Formation energy: calculated and measured

LiOH (P4/nmm): calculated: PBE0 -1.611 eV/atom; r²SCAN -1.642 eV/atom; DFT-LDA -1.796 eV/atom; GGA-PBE -1.557 eV/atom; GGA-PBEsol -1.588 eV/atom | expt.: -484.9 kJ/mol, or -1.675 eV/atom (formation enthalpy, tetragonal, 298 K)
rozenite (FeSO4·4H2O): calculated: r2SCAN+U+rVV10 -1.28 eV/atom | expt.: -2129 kJ/mol for FeH8SO8, or -1.226 eV per atom (formation enthalpy, at 298 K)
Pt2Al (Pmma): calculated: r²SCAN -0.905 eV/atom | expt.: -264 kJ/mol, or -0.9121 eV/atom (formation enthalpy, quoted from the de Boer 1988 and Pretorius 1991 compilations)
V3O5 (P2/c): calculated: r2SCAN+U+rVV10 -2.526 eV/atom; HSE -2.721 eV/atom; r2SCANh -2.809 eV/atom; r2SCAN+U -2.521 eV/atom | expt.: -462 kcal/mol, or -2.5 eV/atom (formation enthalpy, 298 K)
LiCaN (Pnma): calculated: GGA-PBEsol -0.746 eV/atom; HSE -0.631 eV/atom; r²SCAN -0.776 eV/atom; r2SCANh -0.762 eV/atom; GGA-PBE -0.646 eV/atom | expt.: -217 kJ/mol, or -0.749 eV/atom (formation enthalpy, powder, high-temperature oxide melt drop solution calorimetry)
PtO (P42/mmc): calculated: GGA-PBE -0.242 eV/atom; DFT-LDA -0.499 eV/atom; r²SCAN -0.397 eV/atom; r2SCAN+rVV10 -0.412 eV/atom; HSE -0.362 eV/atom | expt.: -71.2 kJ/mol, or -0.369 eV/atom (formation enthalpy, 298 K); -71.18 kJ/mol, or -0.3689 eV/atom (formation enthalpy, 298 K); -71.6 kJ/mol, or -0.371 eV/atom (formation enthalpy, 298 K)
Sc5Si3 (P63/mcm): calculated: revPBE+D3 -0.873 eV/atom; GGA-PBE -0.771 eV/atom; DFT-LDA -0.827 eV/atom; r²SCAN -0.81 eV/atom; HSE -0.827 eV/atom | expt.: -719.1 kJ/mol, or -0.9316 eV/atom (formation enthalpy, solute-solvent drop calorimetry at 1473 K)
wolframite-type MgWO4 (P2/c): calculated: HSE -2.453 eV/atom; GGA-PBEsol -2.496 eV/atom; r²SCAN -2.655 eV/atom; DFT-LDA -2.797 eV/atom; PBE0 -2.464 eV/atom | expt.: -345.2 kcal/mol, or -2.495 eV/atom (formation enthalpy, 298 K)
monoclinic TiO (C2/m): calculated: r2SCAN+U -2.602 eV/atom; GGA-PBE -2.514 eV/atom | expt.: -542.6 kJ/mol, or -2.812 eV/atom (formation enthalpy, 298 K, Kubaschewski thermochemical tables)
antifluorite Na2Se: calculated: HSE -1.179 eV/atom; r²SCAN -1.266 eV/atom; DFT-LDA -1.074 eV/atom; GGA-PBEsol -1.042 eV/atom; PBE0 -1.193 eV/atom | expt.: -337.7 kJ/mol, or -1.1667 eV/atom (formation enthalpy, 298.15 K); -343 kJ/mol, or -1.18 eV/atom (formation enthalpy, cubic, 298 K); -343.2 kJ/mol, or -1.186 eV/atom (formation enthalpy)
BaCO3 (Pnma): calculated: SevenNet-l3i5 (machine-learned potential) -2.298 eV/atom; DFT-LDA -2.553 eV/atom; GGA-PBE -2.246 eV/atom | expt.: -1216.3 kJ/mol, or -2.5212 eV/atom (formation enthalpy, witherite, 298 K); -1216 kJ/mol, or -2.521 eV/atom (formation enthalpy, 298 K); -1213 kJ/mol, or -2.5144 eV/atom (formation enthalpy, witherite)
monoclinic KClO3: calculated: r²SCAN -0.807 eV/atom; GGA-PBEsol -0.853 eV/atom; GGA-PBE -0.734 eV/atom; HSE -0.695 eV/atom; DFT-LDA -0.998 eV/atom | expt.: -93.5 kcal/mol, or -0.8109 eV/atom (formation enthalpy, monoclinic, 298 K); -397.7 kJ/mol, or -0.8244 eV/atom (formation enthalpy, 298.15 K, National Bureau of Standards evaluation of thermochemical measurements); -397.73 kJ/mol, or -0.82444 eV/atom (formation enthalpy, 298.15 K); -95.1 kcal/mol, or -0.825 eV/atom (formation enthalpy, single crystal, 298 K)
Cs2ZrCl6 (Fm-3m): calculated: GGA-PBEsol -2.092 eV/atom; r²SCAN -2.33 eV/atom; PET-OMat-S (machine-learned potential) -2.21 eV/atom; GGA-PBE -2.063 eV/atom; HSE06+D3 -2.303 eV/atom | expt.: -1992 kJ/mol, or -2.294 eV/atom (formation enthalpy, 298 K)
L-cysteine form I (C3H7NO2S): calculated: MACE-MPA-0+D3(BJ) (machine-learned potential) -0.601 eV/atom; r2SCAN+D3(BJ)-ATM -0.486 eV/atom; r2SCAN+D3(BJ) -0.487 eV/atom; rVV10 -0.489 eV/atom; r2SCAN+rVV10 -0.462 eV/atom | expt.: -534 kJ/mol, or -0.395 eV per atom (formation enthalpy); -534.1 kJ/mol, or -0.3954 eV/atom (formation enthalpy, quoted from NIST WebBook)
FeCl3 (R-3): calculated: GGA-PBE -0.772 eV/atom | expt.: -95.8 kcal/mol, or -1.04 eV/atom (formation enthalpy, molysite); -96.4 kcal/mol, or -1.05 eV/atom (formation enthalpy, 291 K); -399.4 kJ/mol, or -1.035 eV/atom (formation enthalpy, 298.15 K, quoted from published thermochemical data)
Mn7C3 (Pnma): calculated: r²SCAN 0.009 eV/atom | expt.: -112.2 kJ/mol, or -0.1163 eV/atom (formation enthalpy, 298 K)